Calculated properties

Q: What does revTPSS give for PdPtSbNa (space group P3m1)?
A: The density of states within about 0.2 eV of the Fermi level is 0.534 states/eV per atom and the mean Fermi velocity is 5.118 10⁵ m/s.

Q: What does PET-MAD-S 1.6 (machine-learned potential) give for Cd4S3Te (space group P3m1)?
A: The bulk modulus is 53 GPa.

Q: What does DFT (r2SCAN) give for a sheet of MnCrS2Br2?
A: The magnetic moment is 1.17 μB/atom.

Q: What does DFT (PBE) give for Y2Sc2InN5 (space group I4/mmm)?
A: The lattice constant a is 3.360 Å, the lattice constant c is 23.43 Å, the density is 5.683 g/cm³ and the mean distance to the nearest neighbour is 2.285 Å.

Q: What does DFT (PBE) give for HfNb3N4 (space group C2/m)?
A: The density of states within about 0.4 eV of the Fermi level is 0.311 states/eV per atom and the energy relative to the Imm2 order is -3.284 meV/atom.

Task: estimate the SCAN result for Sr2CuWO6 (space group Fm-3m) (remark: doubtful: it includes the strain energy of another functional's geometry).
Answer: formation energy -2.51 eV/atom

Q: What does DFT (PBE) give for SiGe (space group P6_3/mmc)?
A: The volume is 18.6 Å³/atom.

Task: estimate the GFN1-xTB (tight binding) result for GeSi2N4 (space group R3m) (uniaxially strained by +2.4% along [1-100]).
Answer: volume 9.6 Å³/atom

Q: What does RPBE give for WC-type VN (space group P-6m2)?
A: The mean Fermi velocity is 2.408 10⁵ m/s.

Task: estimate the WC result for Sr2ZrVO6 (space group P4/mmm) (+4.5% (001) biaxial strain, out-of-plane dimension fixed).
Answer: magnetic moment 0.10 μB/atom

Q: What does DFT (PBE) give for InGa3N2As2 (space group Pm) (4 GPa)?
A: The lattice constant a is 6.093 Å, the lattice constant b is 3.647 Å, the lattice constant c is 6.364 Å, the density is 5.893 g/cm³, the mean distance to the nearest neighbour is 2.102 Å and the shortest distance from As to its first shell of neighbours is 2.359 Å.

Q: What does DFT (PBE) give for GaAlNSb (space group P3m1)?
A: The formation energy is -0.03 eV/atom.

Task: estimate the MACE-MPA-0 (machine-learned potential) result for Ti3MoAl8 (space group Imm2) (+3% biaxial strain in the (001) plane, other dimensions held).
Answer: energy relative to the unstrained cell 22.66 meV/atom and mean in-plane stress, positive in tension 7.078 GPa

Q: What does DFT-LDA give for WMo3N2 (space group C2/m) (+2% biaxial strain parallel to (010))?
A: The density of states within about 0.4 eV of the Fermi level is 0.576 states/eV per atom, the energy relative to the unstrained cell is 17.08 meV/atom and the mean in-plane stress, positive in tension is 11.45 GPa.

Task: estimate the WC result for a sheet of BiInSeTe2.
Answer: formation energy -0.26 eV/atom

Q: What does rVV10 give for SbB3N4 (space group P-6m2)?
A: The volume is 11.6 Å³/atom.

Q: What does PBE+U give for Sr2Ca2Fe9O17 (space group C2)?
A: The volume is 12.6 Å³/atom.

Task: estimate the revTPSS result for a sheet of InSbSeTe2 (remark: doubtful).
Answer: ionization potential 4.99 eV

Q: What does SevenNet-l3i5 (machine-learned potential) give for W4Ag3 (space group Fmm2) (uniaxially strained by -4.5% along [001])?
A: The volume is 16.6 Å³/atom.

Task: estimate the DFT (PBE) result for Sc4InB2N7 (space group Cm) (+1% biaxial strain in the (001) plane, other dimensions held).
Answer: mean distance to the nearest neighbour 1.875 Å, shortest distance from B to its first shell of neighbours 1.380 Å and longest distance from B to its first shell of neighbours 1.418 Å

Q: What does TPSS give for Sc2TaNbO8 (space group P2) (uniaxially strained by -1.2% along [100])?
A: The calculated smallest direct gap is 3.801 eV.

Task: estimate the PW91 result for CsW2N6 (space group Fd-3m) (at 7.5 GPa).
Answer: calculated band gap 0.00 eV

Q: What does rev-vdW-DF2 give for HfOs (space group Pm-3m) (-2% biaxial strain in the (111) plane)?
A: The volume is 16.5 Å³/atom.
In experiments on unstrained HfOs (Pm-3m), the volume is 16.99 Å³/atom (diffraction).

Task: estimate the DFT-LDA result for FeGa3 (space group P42/mnm) (+1.2% biaxial strain in the (001) plane).
Answer: hole mass (harmonic mean over directions) 1.469 m_e

Task: estimate the DFT (PBE) result for MgO (space group Fm-3m).
Answer: density 3.479 g/cm³, mean distance to the nearest neighbour 2.127 Å, lattice constant a 4.253 Å and mean distance from the Mg site to its 6 nearest neighbours 2.127 Å
In experiments on it, the density is 3.58 g/cm³ (Irtran 5) and a = 4.216 Å.

Q: What does DFT (PBEsol) give for Nb3WO8 (space group Cmmm) (3 GPa)?
A: The calculated band gap is 0.00 eV.

Task: estimate the hybrid DFT (HSE06) result for Cd2SeSO8 (space group Amm2).
Answer: calculated band gap 4.20 eV

Task: estimate the r2SCAN+D3(BJ) result for rock-salt ZnO.
Answer: volume 9.6 Å³/atom
When ZnO (P63mc) is measured, the volume is 11.90 Å³/atom (293 K, diffraction).

Q: What does PBE+D3(BJ) give for GeF2 (space group Pnma) (+3% (010) biaxial strain, out-of-plane dimension fixed)?
A: The calculated band gap is 4.16 eV.

Q: What does DFT (PBEsol) give for Ba2TiVS6 (space group P-3m1) (uniaxial [11-20] strain of +1.5%, laterally clamped)?
A: The energy relative to the unstrained cell is 1.088 meV/atom and the uniaxial stress, positive in tension is 1.272 GPa.

Task: estimate the GFN1-xTB (tight binding) result for Bi2Te (space group P4/nmm) (at 1.5 GPa).
Answer: volume 26.4 Å³/atom

Task: estimate the DFT (r2SCAN) result for TiTaPtZn (space group P4mm).
Answer: formation energy -0.35 eV/atom